| Compound | Symmetry | Case | Theory | Remark | Result | measured |
|---|---|---|---|---|---|---|
| YGa₂ (112̄2) surface | No. 191 | - | r2SCAN meta-GGA | - | work function 4.0 eV | - |
| TaRhSi (012) surface | No. 62 | - | r2SCAN+rVV10 | - | work function 4.5 eV | - |
| MgNbN₂ | No. 194 | - | r2SCAN meta-GGA | - | formation energy -1.1 eV per atom | - |
| Tc₄FeGe₃ | No. 162 | - | r2SCAN meta-GGA | - | calculated band gap 0.0 eV | - |
| wolframite-type MnMoO₄ | - | - | r2SCAN+U+rVV10 | - | largest atomic moment 4.09 μB; magnetisation 0.00 T; lead of parallel spins over the best other order -7 meV per magnetic atom | - |
| Zr₂N (112) surface | No. 141 | slab: large | BEEF-vdW, on RPBE's structures | - | adsorption energy of H by BEEF-vdW -1.29 eV | - |
| MgHgZn₂Se₄ (001) surface | No. 82 | - | HSE06, as a correction to r2SCAN+rVV10 | - | ionisation energy by HSE06 6.08 eV; electron affinity by HSE06 at the most stable face 4.07 eV | - |
| NdMnO4 | P21/c | - | r2SCAN meta-GGA | 4f moments left out; the magnetic order is undecided | net magnetic moment 0.3 μB per atom | - |
| Sr₂Fe₂O₅ | No. 69 | - | r2SCAN+U | - | net magnetic moment 0.0 μB per atom | - |
| Ni2CrSe4 | Cm | - | r2SCAN meta-GGA | - | formation energy -0.5 eV per atom | - |
| Bi₁₆Zr₇GeO₄₀ | No. 8 | - | r2SCANh | - | calculated band gap 2.5 eV | - |
| half-Heusler MgPdSb (110) surface | - | - | r2SCAN meta-GGA | - | surface energy 1.0 J/m² | - |
| wurtzite GaP | P63mc | (10-10) surface | r2SCAN meta-GGA | - | ionization potential 5.4 eV | GaP (F-43m): ionisation energy 6.01 eV |
| Na2MnAs2 | Ibam | (010) surface | r2SCAN meta-GGA | - | adsorption energy of whole N2 in r2SCAN -0.14 eV | - |
| Er₅Tl₃ (001) surface | No. 140 | - | r2SCAN+rVV10 | - | surface energy 1.4 J/m² | - |
| LaPdIn₂ (021) surface | No. 63 | - | DFT-LDA | - | surface energy 1.1 J/m² | - |
| La2O2(O2) | C2/m | (11-1) surface | r2SCAN meta-GGA | with the H2O split | adsorption energy of H2O -0.87 eV | - |
| FeGe | Pnma | - | r2SCAN meta-GGA | - | bulk modulus 131 GPa | FeGe (cubic B20, P213): bulk modulus 130 GPa (295 K, high-pressure synchrotron powder diffraction) |
| HfTa5N6 | P-62m | neutral N vacancy | r2SCAN meta-GGA | - | change of the net moment by a vacancy 0.00 μB | - |
| RbHgSbSe₃ | No. 14 | - | r2SCAN+rVV10 | - | volume 31 Å³ per atom | volume 30.79 Å³/atom (diffraction) |
| KMgAs | No. 129 | - | G0W0 from r2SCAN | - | calculated band gap by G0W0 2.53 eV | - |
| BaMg2Hg9 | I41/amd | - | r2SCAN meta-GGA | - | bulk modulus 42 GPa | - |
| Sr2CdIrO6 | P21/c | - | r2SCAN meta-GGA | - | formation energy -1.9 eV per atom | - |
| AuGaS₂ | No. 156 | - | r2SCAN meta-GGA | - | formation energy -0.3 eV per atom | - |
| YCoZn₁₁ | No. 12 | - | r2SCAN+rVV10 | 38% if the elements aren't told apart | share of the equilibrium shape on its main form of face 22 % | - |
| TiTeS | No. 156 | - | r2SCAN+rVV10 | - | bulk modulus 33 GPa | - |
| WMo | Cmmm | - | r2SCAN meta-GGA | - | surface energy of the lowest termination of the easiest face 3.05 J/m²; work function of the lowest termination of the easiest face 4.48 eV | - |
| CaZn2AlSi | I4mm | (112) surface | r2SCAN meta-GGA | on the Al side of (112), C next to Al, H to Al and Zn | barrier to splitting gaseous CH4 in r2SCAN 1.449 eV; barrier to splitting adsorbed CH4 in r2SCAN 1.56 eV; transition-state energy for splitting CH4 in r2SCAN 1.45 eV | - |
| MgCd₂Se₂S | No. 36 | - | r2SCAN+rVV10 | no self-trapped carrier was found | hole self-trapping energy 0.00 eV | - |
| Ba₁₅CdZr₁₂Ti₄O₄₈ (311̄) surface | No. 8 | - | r2SCAN meta-GGA | - | surface energy 1.4 J/m² | - |
| RuBe₄Cd₃Sn₈P₁₆ | No. 82 | - | r2SCAN meta-GGA | - | formation energy -0.2 eV per atom | - |
| ErO(NO₃) | No. 39 | - | HSE06 hybrid DFT | 4f levels left out | calculated band gap 4.6 eV | - |